Simulation summary

Compound & Space group & System & Theory & Volume per atom [Å³ per atom] & experimental value \\
\hline
tetragonal barium metaplumbate & - & - & r²SCAN & 15.8 & BaPbO3 (C2/m): volume = 15.47 Å³/atom (diffraction) \\
Al$_2$NP & P3m1, #156 & under an applied pressure of 4.5 GPa & LDA & 14.2 & - \\
InAl$_4$N$_5$ & I-4m2, #119 & - & r²SCAN & 11.3 & - \\
ZrTi$_3$C$_2$ & Pm, #6 & - & N12 & 13.7 & - \\
HfIr2Cu & I4/mmm & - & LDA & 14.6 & - \\
Ba$_7$CaO$_8$ & P-6m2, #187 & - & rigid-ion Morse (force field) & 19.9 & - \\
TiNi$_4$Pt & F-43m, #216 & - & SevenNet-l3i5 (machine-learned potential) & 12.1 & - \\
2H-barium nickelate & - & -3% strain applied along the [0001] axis & PBEsol & 12.7 & unstrained BaNiO3 (P63/mmc): volume = 13.20 Å³/atom (diffraction) \\